First-principles data

compound	space group	case	expt.	theory	remark	result
Tl2AsBi	I-42d	-	-	LDA	-	volume 34 Å³/atom
V$_{5}$Pt	#65	-	-	HSE06	-	volume 13 Å³/atom
Ga4PBi3	R3m	-	-	r2SCAN	-	formation energy -0.1 eV/atom
MgRhSb	#216	-	-	LDA	-	density of states within about 0.2 eV of the Fermi level 0.561 states/eV per atom; mean Fermi velocity 7.403 10⁵ m/s; shear modulus (Hill average) 36.06 GPa; Young's modulus (Hill average) 97.96 GPa; elastic constant C11 163.0 GPa; elastic constant C12 91.18 GPa
Pb$_{2}$Ge$_{3}$C	#8	-	-	r2SCAN	-	density of states within about 0.2 eV of the Fermi level 0.123 states/eV per atom
CsRbCd2Sb2	P4mm	-	-	r2SCAN	-	density 5.270 g/cm³; mean distance to the nearest neighbour 3.240 Å; lattice constant a 4.944 Å; lattice constant c 8.854 Å; mean distance from the Sb site to its 4 nearest neighbours 2.990 Å
OsRuSb$_{4}$	#10	-	-	PBEsol	-	volume 21 Å³/atom
CsKLi$_{2}$Cl$_{4}$	#65	-	-	PBEsol	-	formation energy -1.7 eV/atom
TiIrRhCd	#216	-	-	PBEsol+DMFT	-	largest lasting moment of a d shell in the paramagnet 0.043 μB; largest instantaneous moment of a d shell 1.544 μB; mass enhancement of the quasiparticles 1.104
Y$_{2}$InSc$_{3}$O$_{6}$	#12	-	-	PBEsol	-	bulk modulus 122 GPa
21R-SiC	-	uniaxial strain ε = +1.2% along [1-100]	unstrained SiC (3C, F-43m): electronic permittivity 6.52 (300 K); unstrained SiC (α, P63mc): refractive index 2.68	PBEsol	-	lowest optical phonon at the zone centre (negative if imaginary) 122.0 cm⁻¹; mean electronic relative permittivity 7.194; long-wavelength refractive index (mean over directions) 2.682
delafossite AgAlO$_{2}$	#166	-	optical gap 3.6 eV (powder, diffuse reflectance)	HSE12	-	calculated band gap 3.3 eV
CsCd$_{4}$P$_{3}$	#123	-	-	PBEsol	-	hole mass (harmonic mean over directions) 0.199 m_e; shear modulus (Hill average) 17.93 GPa; Young's modulus (Hill average) 45.65 GPa; elastic constant C11 84.89 GPa; elastic constant C12 18.78 GPa
BaMgSnSe$_{4}$	#125	-	-	r2SCAN	without LO-TO splitting	highest zone-center phonon 319 cm-1
Ga$_{2}$AlB$_{2}$As$_{5}$	#8	-	-	PBEsol	-	calculated smallest direct gap 0.315 eV
Fr$_{2}$BiP$_{2}$	#69	-	-	PBEsol	-	formation energy -0.3 eV/atom
Sc$_{3}$In$_{2}$Al$_{2}$N$_{7}$	#166	-	-	PBE0	-	volume 11 Å³/atom
MgZnHg$_{4}$Se$_{4}$Te$_{2}$	#8	pressurized to 4 GPa	-	PBEsol	-	volume 27 Å³/atom
HfZr$_{2}$TiO$_{8}$	#111	-0.5% (100) biaxial strain	-	HSE06	-	calculated band gap 5.1 eV
BN	F-43m	+2.25% shear strain between [110] and [001]	unstrained BN (zinc blende, F-43m): highest zone-centre phonon 1055 cm⁻¹ (UV Raman)	LDA	without LO-TO splitting	highest zone-center phonon 1107 cm-1
Zr$_{4}$AuGaN$_{2}$	#187	-	-	MACE-MPA-0 (machine-learned potential)	-	volume 16 Å³/atom
Ag$_{4}$Br$_{2}$I$_{3}$Cl$_{3}$	#8	-	-	rVV10	-	longitudinal speed of sound in a polycrystal 2.493 km/s; transverse speed of sound in a polycrystal 1.173 km/s; elastic Debye temperature 127.7 K
BaCu2As2	P4/nmm	+1.2% shear strain between [001] and [100]	-	r2SCAN	-	mean distance to the nearest neighbour 2.682 Å; shortest distance from Cu to its first shell of neighbours 2.503 Å; longest distance from Cu to its first shell of neighbours 2.593 Å
Y$_{4}$GaAs$_{5}$	#44	-	-	PBEsol	-	elastic Debye temperature 110.5 K